Simulation summary

[r2SCAN+rVV10] triclinic C7H8N2O4S (P-1, #2): volume per atom = 9.5 Å^3/atom [experimental value: volume 10.25 Å³/atom (299 K, diffraction)]
[r2SCAN] PaCuGe (P-6m2): perceptual lightness L* = 76, a* (CIELAB colour) = 6, CIELAB b* (+ yellow, − blue) = 5, chroma (C*ab) = 8
[HSE06] rhombohedral Cs2Cu3ZrF12 (R-3m, #166): calculated Eg (direct) = 4.71 eV
[r2SCAN] cubic VWMoRu (F-43m, #216): R(450 nm) = 62 %, R(550 nm) = 62 %, R(633 nm) = 60 %, R(650 nm) = 59 %